With DFT-r2SCAN, we obtain for La4Ti3O12 (R-3) an energy of formation of -3.65 eV/atom.
Calculations on FeInCrF6 (I-4m2) with r2SCAN+U yield an energy of formation of -2.56 eV/atom.
With r2SCAN+rVV10, we obtain for orthorhombic CuGeO3 (Pmma) an energy of formation of -1.39 eV/atom.
Calculations on ScFe2Co3 (P6/mmm) with DFT-PBE yield an energy of formation of -0.14 eV/atom.
Calculations on BaYb4O5 (C2/m) with DFT-r2SCAN yield an energy of formation of -3.05 eV/atom.
Calculations on GdMgPtPb (F-43m) with r2SCAN+rVV10 yield an energy of formation of -0.62 eV/atom.
With r2SCAN+U, we obtain for LaCrF6 (R-3m) an energy of formation of -3.73 eV/atom.
Calculations on zinc blende CdS with HSEsol yield an energy of formation of -0.76 eV/atom. Experiment gives it a formation enthalpy of -147.6 kJ/mol (powder, 298 K, oxide melt drop solution calorimetry).
With DFT-r2SCAN, we obtain for Li2NiF4 (Imma) an energy of formation of -2.77 eV/atom.
Calculations on Cd2AsCl (P-4m2) with r2SCAN+rVV10 yield an energy of formation of -0.57 eV/atom.
Calculations on Ga2O(SO4)F2 (Cc) with DFT-r2SCAN yield an energy of formation of -1.97 eV/atom.
Calculations on Th2Rh3Si5 (Ibam) with DFT-PBE yield an energy of formation of -1.00 eV/atom.